Simulation summary

La₄Co₃IrGe₄ (I-42m, No. 121) | DFT-r2SCAN | theoretical band gap: 0.00 eV
Ag₂HgSnS₃Se (Cm, No. 8), +2% axial strain in the [010] direction | r²SCAN+SOC | energy relative to the unstrained cell: 1.318 meV/atom | uniaxial stress, positive in tension: 0.827 GPa
Zr₃Ir₆FeCo₂ (C2/m, No. 12) | PET-OMat-S (machine-learned potential) (remark: not the ground state) | transverse speed of sound in a polycrystal: 2.795 km/s | elastic Debye temperature: 376.6 K
BaRu2GeAs (I4mm) | PET-OMat-S (machine-learned potential) | shear modulus (Hill average): 42.42 GPa | Young's modulus (Hill average): 102.8 GPa | elastic constant C11: 151.1 GPa | elastic constant C12: 50.82 GPa | elastic constant C13: 30.94 GPa | elastic constant C33: 64.14 GPa
TiPt5P (P4/mmm) | DFT-PBEsol | volume: 15.0 Å³/atom
AuNiSb (F-43m, No. 216) | PBEsol+DMFT | largest lasting moment of a d shell in the paramagnet: 0.077 μB | largest instantaneous moment of a d shell: 0.957 μB | mass enhancement of the quasiparticles: 1.240
CrCoSe₂ (P-31m, No. 162) | DFT-r2SCAN (remark: doubtful) | volume: 17.1 Å³/atom
ScNiRh₂B₂ (Cccm, No. 66) | r²SCAN-L (remark: doubtful: the cell and its end members may not have kept one structure) | energy of mixing from ScRh3B2 and ScNi3B2 in the P6/mmm structure: 9.296 meV/atom
Tl₂PdHgCl₆ (C2/m, No. 12), shear strain of +4.5% between the [001] and [010] directions | B3PW91 | theoretical band gap: 3.19 eV
MgSiO3 post-perovskite (Cmcm), -2% uniaxial strain along [010] | PET-OMat-S+D3(BJ) (machine-learned potential) | volume: 8.1 Å³/atom; vs expt.: unstrained MgSiO3 (Pbca): volume 10.43 Å³/atom (diffraction)
CaMgSe2 (R3m) | DFT (LDA) | theoretical band gap: 2.08 eV
TaAu (P4/nmm, No. 129) | DFT-PBEsol | formation energy: -0.12 eV/atom
Cu₃Sn (P6₃/mmc, No. 194) | DFT-PBEsol (remark: doubtful) | density of states within about 0.2 eV of the Fermi level: 0.289 states/eV per atom
β-Sn (I4₁/amd, No. 141), (100) biaxial strain, ε = -0.8% | DFT (LDA) | volume: 25.8 Å³/atom; vs expt.: unstrained Sn (I41/amd): volume 27.06 Å³/atom (298 K, diffraction)
Zn2Ga3AlO8 (R-3m) | DD-RSH-CAM | theoretical band gap: 6.48 eV
BaPt₂Cu₄ (I4/mmm, No. 139) | MACE-MPA-0 (machine-learned potential) | elastic constant C44: 23.74 GPa | Poisson's ratio (Hill average): 0.353 | longitudinal speed of sound in a polycrystal: 3.663 km/s | transverse speed of sound in a polycrystal: 1.748 km/s | elastic Debye temperature: 227.9 K
ordered In₀.₅Al₁.₅NSb (R3m, No. 160) | DFT-r2SCAN (remark: without LO-TO splitting) | highest zone-center phonon frequency: 712 cm-1
LiLa2CuO2S2 (P-4m2), -1.6% biaxial strain in the (100) plane | DFT-r2SCAN (remark: without LO-TO splitting) | highest zone-center phonon frequency: 493 cm-1
Rb₂CaCl₄ (I4/mmm, No. 139) | DFT-PBEsol | elastic Debye temperature: 198.8 K
Zr₃As₂O₃ (Cmcm, No. 63) | DFT-PBEsol (remark: without LO-TO splitting) | highest zone-center phonon frequency: 599 cm-1
Al₂Se₂S (Cm, No. 8) | r²SCAN+rVV10 | mean electron effective mass: 0.54 m_e
Ca3AlGaAs4 (C2) | DFT-r2SCAN | mean distance from Al to its 4 nearest neighbours: 2.467 Å | mean distance from Ga to its 4 nearest neighbours: 2.485 Å
Al₃N₂Sb (P3m1, No. 156) | DFT-HSE06 | volume: 15.2 Å³/atom
SrMg₄Ge₃ (P4/mmm, No. 123) | vdW-DF-C09 | volume: 22.6 Å³/atom
MgGa₂SiP₄ (I-42m, No. 121) | DFT-r2SCAN | formation energy: -0.51 eV/atom
FeSi-type RuSi, (001) biaxial strain, ε = +0.75% | DFT-PBEsol | energy relative to the unstrained cell: 1.377 meV/atom | mean in-plane stress, positive in tension: 2.299 GPa
MgYCuP₂ (Cm, No. 8) | DFT-PBEsol | volume: 18.4 Å³/atom
NaAuTe (P6₃mc, No. 186) | HSE12s | volume: 26.8 Å³/atom; vs expt.: NaAuTe (P63/mmc): volume 25.54 Å³/atom (diffraction)
BaCaS2 (P63/mmc) | SCAN+rVV10 | volume: 27.2 Å³/atom
La₃Au₃SbAs₂H₃ (R3, No. 146) | r²SCAN0 | theoretical smallest direct gap: 1.778 eV
ordered In₀.₅Al₀.₅N (R3m, No. 160) | B3PW91 | theoretical smallest direct gap: 2.293 eV; vs expt.: In0.5Al0.5N (alloy, wurtzite, P63mc): optical gap 2.56 eV (film, sputtered on sapphire, degenerate n-type 10^20-10^21 cm-3, Burstein-Moss shifted)
ordered W₀.₅Mo₀.₅S₁.₇₅Se₀.₂₅ (P3m1, No. 156), (0001) biaxial strain, ε = +0.75% | optB88-vdW | theoretical band gap: 0.51 eV